Simulation summary

Task: estimate the SevenNet-l3i5 (machine-learned potential) result for Co$_{9}$Cr$_{2}$FeN$_{3}$ (P-3m1, no. 164).
Answer: lowest optical-branch frequency at the BZ center (negative for an imaginary mode) 50.05 cm-1

Q: What does GFN1-xTB (tight binding) give for In$_{5}$P$_{4}$Sb (I-4m2, no. 119) ([001] axis strained uniaxially by -1.5%)?
A: The elastic strain energy is 0.819 meV atom⁻¹ and the uniaxial stress (+ tensile, − compressive) is -0.597 GPa.

Q: What does HSE06 give for wurtzite-stannite copper zinc germanium sulfide (Pmn2$_{1}$, no. 31)?
A: The calculated electronic band gap is 1.84 eV.
Experiment gives Cu2ZnGeS4 (Pmn21) a band gap of 2.02 eV (wurtz-stannite, 300 K, indirect, average or recommended value).

Q: What does WC give for Al$_{4}$N$_{2}$PSb (Amm2, no. 38)?
A: The atomic volume is 16.2 Å3/atom.

Q: What does LDA give for BaHfO$_{6}$SrV (F-43m, no. 216) (non-spin-polarized)?
A: The electronic DOS in a window of about ±0.4 eV centered on the Fermi energy is 0.388 states/eV per atom.

Task: estimate the SevenNet-0 (machine-learned potential) result for BaSrZr2O6 (R3m).
Answer: E$_{f}$ -3.25 eV atom⁻¹

Q: What does GW (G0W0 from r2SCAN) give for C$_{8}$H$_{10}$BrNO (P-1, no. 2)?
A: The calculated electronic band gap is 5.50 eV.

Task: estimate the PET-OMAD-S (machine-learned potential) result for CoNiSi$_{2}$Ti$_{2}$ (R3m, no. 160) ((0001) biaxial strain, ε = +3%).
Answer: atomic volume 14.6 Å3/atom

Q: What does WC give for CdPb$_{3}$SSe$_{3}$ (P4mm, no. 99)?
A: The E$_{f}$ is -0.55 eV atom⁻¹.

Q: What does HSE06 give for C$_{4}$SiTa$_{2}$Ti (P3m1, no. 156)?
A: The atomic volume is 12.8 Å3/atom.

Q: What does WC give for B$_{2}$CaPb$_{2}$Se$_{6}$ (C2/m, no. 12) (remark: doubtful: it includes the strain energy of another functional's geometry)?
A: The E$_{f}$ is -0.45 eV atom⁻¹.

Q: What does PBEsol give for C$_{2}$CrN$_{2}$Nb$_{3}$ (P3m1, no. 156) (↑↓↑↓ spin stacking of (0001) planes)?
A: The magnetic moment per atom is 0.00 μ_B/atom.

Task: estimate the PET-OMat-S (machine-learned potential) result for NiPt2PdSi4 (Pm).
Answer: G$_{VRH}$ 60.64 GPa, aggregate Young's modulus Y (VRH) 161.7 GPa, polycrystalline Poisson's ratio ν (Hill average) 0.334, v$_{L}$ (polycrystal) 5.037 km s⁻¹, polycrystalline shear wave velocity 2.517 km s⁻¹ and elastic-constant Debye temperature T$_{D}$ 344.9 K

Q: What does r2SCAN-L give for Mn$_{2}$WZn (P4/mmm, no. 123)?
A: The magnetic moment per atom is 0.80 μ_B/atom.

Task: estimate the PBE0 result for Pb4SrTe5 (R-3m).
Answer: calculated electronic band gap 2.10 eV

Task: estimate the TPSS result for SeTeZr (C2/m, no. 12).
Answer: electronic DOS in a window of about ±0.2 eV centered on the Fermi energy 0.133 states/eV per atom

Q: What does SevenNet-l3i5 (machine-learned potential) give for Zn2SnSiO6 (R3)?
A: The atomic volume is 10.2 Å3/atom.

Q: What does r²SCAN give for As$_{2}$CaIn$_{4}$ (C2/m, no. 12)?
A: The calculated electronic band gap is 0.00 eV.

Task: estimate the PBEsol result for Mg$_{5}$STe$_{5}$Zn (P3m1, no. 156).
Answer: hole effective mass m$_{h}$* harmonically averaged over directions 0.461 m_e

Task: estimate the HSE06 result for Rh$_{7}$Tl (Fm-3m, no. 225).
Answer: E$_{f}$ 0.06 eV atom⁻¹

Task: estimate the r²SCAN result for AlB2-type HfB2 (P6/mmm) (+2% uniaxial strain along [1-100]).
Answer: atomic volume 10.0 Å3/atom
In experiments on unstrained HfB2 (P6/mmm), the volume is 9.90 Å³/atom (diffraction).

Q: What does r²SCAN give for Co$_{2}$In$_{3}$Ni (I4/mmm, no. 139) (I4/mmm-ordered, unlike-pair fraction 67%)?
A: The magnetic moment per atom is 0.36 μ_B/atom.

Q: What does PBEsol give for Co$_{2}$Cu$_{3}$Ni$_{3}$ (Pm, no. 6)?
A: The electronic DOS in a window of about ±0.2 eV centered on the Fermi energy is 0.998 states/eV per atom, the degree of spin polarisation around E$_{F}$ is -66.89 % and the max. atomic spin moment m$_{s}$ is 1.704 μB.

Q: What does r²SCAN give for Hf$_{8}$NiRu$_{3}$ (P4/mmm, no. 123)?
A: The atomic volume is 18.3 Å3/atom.

Q: What does r²SCAN give for Co$_{8}$MoTa$_{2}$W (P3m1, no. 156)?
A: The atomic volume is 12.6 Å3/atom.

Task: estimate the r²SCAN result for Ba$_{4}$In (I4/m, no. 87).
Answer: bulk modulus K 11 GPa

Q: What does WC give for Ag$_{2}$MgS$_{2}$SeSiTe (Cc, no. 9)?
A: The hole effective mass m$_{h}$* harmonically averaged over directions is 0.599 m_e.

Q: What does HSE06 give for AgF$_{6}$Li$_{3}$ (R3, no. 146) (remark: doubtful: a missing or small moment may come from starting with too little spin, or none)?
A: The calculated electronic band gap is 0.00 eV.

Task: estimate the r2SCAN+D3(BJ) result for carbon dioxide (CO$_{2}$) (R-3c, no. 167) (at p = 1 GPa).
Answer: atomic volume 12.8 Å3/atom
When CO2 (Pa-3) at ambient pressure is measured, the volume is 14.82 Å³/atom (150 K, diffraction).

Task: estimate the PBEsol result for Nb5B6 (Cmmm) (-1.6% biaxial strain in the (100) plane).
Answer: atomic volume 10.4 Å3/atom

Task: estimate the PET-OMat-S (machine-learned potential) result for FeCu4Ni4 (I4/mmm).
Answer: bulk modulus K 173 GPa

Q: What does PBE0 give for Al$_{2}$AsGaInP$_{2}$Sb (Cm, no. 8) ((010) biaxial strain, ε = -2%)?
A: The calculated electronic band gap is 1.43 eV.